DFT-HSE06 gives Zr2Ti2PbSn in I4mm a volume of 21.1 Å³/atom.

SOGGA gives KNS₃ in R3m, rhombohedral a volume of 22.0 Å³/atom.

DFT-r2SCAN gives Mg₂Hg₂S₃Se in R3m, rhombohedral (biaxial ε_∥ = -2%, (112̄0) plane) a volume of 24.6 Å³/atom.

DFT-HSE06 predicts that LaCd₂HgSi in I4mm, tetragonal has a volume of 23.4 Å³/atom.

DFT (LDA) gives Ti3Zn2CuGa6 in C2/m a volume of 14.0 Å³/atom.

r²SCAN-L predicts that RbRhSe₂ in R3̄m, rhombohedral has a volume of 24.2 Å³/atom.

MACE-MPA-0 (machine-learned potential) predicts that V₆Mo₃AlZn₂ in Immm, orthorhombic has a volume of 13.9 Å³/atom.

DFT-r2SCAN predicts that AlBP₂ in Pmn2₁, orthorhombic (uniaxially strained by +2.4% along [001]) has a volume of 16.0 Å³/atom.

DFT-r2SCAN predicts that Ag₂HgSnS₄ in I4̄2m, tetragonal has a volume of 24.7 Å³/atom.

optB86b-vdW gives SbTeSe in P1̄, triclinic a volume of 29.9 Å³/atom.

HSEsol gives TiNiCuIn in F-43m a volume of 14.0 Å³/atom.

PET-MAD-S 1.6+D3(BJ) (machine-learned potential) gives HfPtSi in F4̄3m, cubic (pressure: 5 GPa) a volume of 17.9 Å³/atom. As measured, HfPtSi (Pnma) at ambient pressure has a volume of 15.91 Å³/atom (diffraction).